PET-MAD-S 1.6+D3(BJ) (machine-learned potential) gives SnPtS2Se2 in C2/m, #12 (+1.6% axial strain along [001] at fixed cross-section) an E(ε) − E(0) of 2.463 meV/atom and a longitudinal stress in uniaxial tension (+) or compression (−) of 2.095 GPa.
HSE06 predicts that Sc2ZrGa in P4/mmm, #123 has a c13 of 66.29 GPa, a c33 of 107.8 GPa, a c44 of 86.60 GPa, an isotropic Poisson ratio (VRH) of 0.228, a speed of sound (longitudinal, polycrystalline) of 5.599 km/s and a v_t (polycrystal) of 3.322 km/s.
PET-MAD-S 1.6 (machine-learned potential) predicts that Mo2RhCo in Pmmm, #47 ([001] axis strained uniaxially by +1.2%) has a wavenumber of the lowest-lying optical phonon at the Brillouin zone centre (negative if imaginary) of 114.9 cm⁻¹.
r2SCAN predicts that Ti6AlSiC4 in P-6m2 has a ρ(300 K) of 27.0 μΩ·cm.
LDA gives ordered GaP0.25As0.75 in P3m1, #156 a theoretical smallest valence-to-conduction band gap at the same k-point of 0.496 eV. As measured, GaP0.25As0.75 (alloy, F-43m) has a band gap of 1.72 eV (film, photoluminescence).
SevenNet-l3i5 (machine-learned potential) gives RuAl5 in I4/mcm, #140 a c44 of 31.79 GPa, an isotropic Poisson ratio (VRH) of 0.374, a speed of sound (longitudinal, polycrystalline) of 6.064 km/s, a v_t (polycrystal) of 2.719 km/s and a Debye characteristic temperature from elastic data of 356.7 K.
r2SCAN gives HfPd3Au2 in Cmmm, #65 a volumetric mass density of 15.05 g/cm^3, a nearest-neighbor distance averaged over all atoms of 2.807 angstrom, a lattice parameter a of 4.073 angstrom, a b lattice parameter of 12.34 angstrom, a length of lattice vector c of 3.915 angstrom and a Hf-site bond length averaged over the 12 nearest neighbours of 2.831 angstrom.
HSE06 predicts that MoO2 in Fm-3m, #225 has a maximum atom-resolved spin moment of 1.459 Bohr magnetons.
optB88-vdW gives L12 Pd3Ag (remark: without LO-TO splitting) a top zone-centre optical mode of 205 cm⁻¹.
PBEsol0 predicts that CuInAl3GaS8 in R3m, #160 has a mean atomic volume of 18.2 Å^3/atom.
PET-OMat-S (machine-learned potential) gives Sc2TiGeN in P4/mmm, #123 (remark: without LO-TO splitting) a top zone-centre optical mode of 590 cm⁻¹.
PBEsol predicts that Nb2Co3Ni3 in C222, #21 has a bulk modulus of 237 GPa.
HSE06 predicts that γ-Ni2SiO4 ((110) in-plane biaxial strain of -0.8%) has a maximum atom-resolved spin moment of 1.740 Bohr magnetons, an E(ε) − E(0) of 1.488 meV/atom and a mean in-plane normal stress in the tension-positive convention of -3.223 GPa. As measured, Ni2SiO4 (Pnma) has an ordered moment of 2.08 μB (for Ni, the larger of two sites' moments, at 2 K, by neutron diffraction, on a powder).
PBEsol predicts that LaScAg2F8 in I4/mmm has an effective mass of electrons of 0.58 m_e.
r2SCAN+rVV10 predicts that CoNiCuSn2 in P3m1 (+2% biaxial strain in the (11-20) plane) has a theoretical E_g of 0.00 eV.
PET-OMat-S (machine-learned potential) gives In5AlN3As3 in P3m1, #156 a c44 of 23.47 GPa, an isotropic Poisson ratio (VRH) of 0.329, a Vickers hardness (empirical model) of 4.174 GPa, a speed of sound (longitudinal, polycrystalline) of 4.381 km/s, a v_t (polycrystal) of 2.214 km/s and a Debye characteristic temperature from elastic data of 266.6 K.